First-principles data

| Compound | Symmetry | System | Theory | Result | experiment |
|---|---|---|---|---|---|
| ZnAl₂GeN₄ | Pm | using the ZnAl₂SnN₄ cell parameters | PBE | hole mass (harmonic mean over directions) 0.610 m_e | - |
| MnZrO₃ | R3̄ | - | MS2 | theoretical band gap 2.61 eV | - |
| Ag₂Hf₂O₅ | P4/mmm | - | MACE-MPA-0 (machine-learned potential) | volume 15.0 Å³/atom | - |
| 3R-tungsten disulphide | - | +1% axial strain in the [0001] direction | GFN1-xTB (tight binding) | volume 17.1 Å³/atom | unstrained WS2 (R3m): volume 17.74 Å³/atom (diffraction) |
| SnSi2Ge3 | Imm2 | +1.2% biaxial strain in the (001) plane | GFN1-xTB (tight binding) | lowest optical phonon at the zone centre (negative if imaginary) 53.92 cm⁻¹ | - |
| calcium tin oxide (CaSnO₃) | R3m | - | GW (G0W0 from PBE) | theoretical smallest direct gap 4.604 eV | - |
| KCoMnF₆ | Imma | - | r²SCAN | net magnetic moment 0.78 μB/atom | - |
| Na₂TaNbO₆ | R3 | -1% (0001) biaxial strain | PBEsol | strain normal to the (0001) plane 0.751 % | - |